Simulation summary

When KEuSiS4 [P21, No. 4] is calculated with GGA-PBE, the a-axis lattice constant is 6.620 Å, the b lattice parameter is 6.720 Å, the c lattice constant is 8.751 Å and the interaxial angle β is 107.12 degrees.
When dilithium hexafluorozirconate (Li2ZrF6) [P-31m, No. 162] is calculated with GGA-PBEsol, the a-axis lattice constant is 4.978 Å and the c lattice constant is 4.638 Å. As measured, it has a = 4.98, c = 4.66 Å (diffraction).
We ran AM05 on InPS4 [I-4, No. 82] and found that its a-axis lattice constant is 5.803 Å and its c lattice constant is 8.975 Å. In the lab, InPS4 (I-4) shows a = 5.6 Å (tetragonal).
We ran HSE06+D3 on scheelite-type calcium wolframate and found that its a-axis lattice constant is 5.201 Å and its c lattice constant is 11.228 Å. Experimentally, CaWO4 (I41/a) has a = 5.243, c = 11.376 Å (scheelite, single crystal, single-crystal X-ray diffraction).
When cerium monosilicide (CeSi) [Pnma, No. 62] is calculated with GGA-PBEsol, the a-axis lattice constant is 8.111 Å, the b lattice parameter is 3.837 Å and the c lattice constant is 5.733 Å. When it is measured, a = 8.301, b = 3.966, c = 5.965 Å (295 K, neutron powder diffraction, on the paper's own axes).
When nickel sulphate (NiSO4) [Cmcm, No. 63] is calculated with rVV10, the a-axis lattice constant is 5.218 Å, the b lattice parameter is 7.908 Å and the c lattice constant is 6.358 Å. As measured, it has a = 5.155, b = 7.842, c = 6.338 Å (diffraction, on the paper's own axes).
When AlH3 [R-3c] is calculated with vdW-DF-cx, the a-axis lattice constant is 4.377 Å and the c lattice constant is 11.838 Å. Experiment gives AlH3 (R-3c) a = 4.449, c = 11.804 Å (α).
We ran vdW-DF3-opt2 on Nb2CAs MAX phase and found that its a-axis lattice constant is 3.323 Å and its c lattice constant is 11.933 Å. In the lab, Nb2CAs (P63/mmc) shows a = 3.324 Å (powder, X-ray diffraction).